Y3ScIn2 [Cmmm]; r2SCAN; Bader partial charge averaged over Y sites 1.24 e; Bader partial charge averaged over Sc sites 0.50 e; Bader partial charge averaged over In sites -2.10 e
NbVAs2 [Pnma]; r2SCAN; occupation n_4d per Nb atom 4.4; centroid of the occupied Nb 4d PDOS (E$_F$ = 0) -2.74 eV; occupation n_3d per V atom 3.9; centroid of the occupied V 3d PDOS (E$_F$ = 0) -1.76 eV; occupation n_4s per As atom 1.5; centroid of the occupied As 4s PDOS (E$_F$ = 0) -11.62 eV
WNbTlO$_6$ [Imma, no. 74]; r2SCAN shifted to the HSE06 gap; refractive index along the a axis at 589 nm 2.37; refractive index for 589 nm light polarised parallel to the b-axis 2.40; index of refraction for c-polarized light (589 nm) 2.39
Ni$_2$LaGe$_2$ [I4/mmm, no. 139]; r2SCAN; abs(C$_Q$) for Ni 2.38 MHz; max. NQR freq. (Ni) 1.19 MHz; V$_{zz}$(Ge) 9.62 ×10²¹ V/m²; Ge quadrupolar asymmetry parameter η$_Q$ 0.00; abs(C$_Q$) for Ge 45.6 MHz; max. NQR freq. (Ge) 7.60 MHz
rhombohedral Fe$_{17}$Gd$_2$; r2SCAN; E$_f$ 0.00 eV per atom; vs lab value: formation enthalpy = -43.6 kJ/mol (at 298 K, by solution calorimetry)
K$_2$CsBAs$_2$ [C2/c, no. 15]; r2SCAN + spin-orbit coupling; valence-band spin splitting Δ$_v$ 0.00 meV; valence-band spin-splitting coefficient α 0.00 eV Å; SOC-induced conduction-band spin splitting 0.00 meV; spin-splitting parameter α of the conduction band 0.00 eV Å
TiZrRb$_2$S$_5$ [Cmc2$_1$, no. 36]; r2SCAN+rVV10 shifted to the HSE06 gap; refractive index along the a axis at 589 nm 2.47; refractive index for 589 nm light polarised parallel to the b-axis 2.51; index of refraction for c-polarized light (589 nm) 2.33
SnZn$_3$Y$_4$ [R$\bar{3}$m, no. 166]; r2SCAN; occupation n_4d per Y atom 2.4; centroid of the occupied Y 4d PDOS (E$_F$ = 0) -1.81 eV; occupation n_3d per Zn atom 9.9; centroid of the occupied Zn 3d PDOS (E$_F$ = 0) -7.22 eV; occupation n_5s per Sn atom 1.4; centroid of the occupied Sn 5s PDOS (E$_F$ = 0) -7.80 eV
Cr4OF11 [C2]; r2SCAN+U; energy above the ground-state hull 28 meV per atom; ρ 3.93 g/cc
C$_6$H$_{11}$BrO$_2$ [P2$_1$/c, no. 14]; r2SCAN+rVV10; Bader partial charge averaged over C sites 0.29 e; Bader partial charge averaged over H sites 0.09 e; Bader partial charge averaged over O sites -1.24 e; Bader partial charge averaged over Br sites -0.20 e
Ga$_4$PdRh$_2$Ca [R$\bar{3}$m, no. 166]; r2SCAN; imaginary dielectric function ε$_2$ (interband only) at 3 eV 8.2; imaginary dielectric function ε$_2$ (interband only) at 5 eV 5.6
IrB$_3$ [P$\bar{6}$m2, no. 187]; r2SCAN; smallest boron–boron separation d$_{min}$ 1.59 Å; shortest Ir–B distance 2.26 Å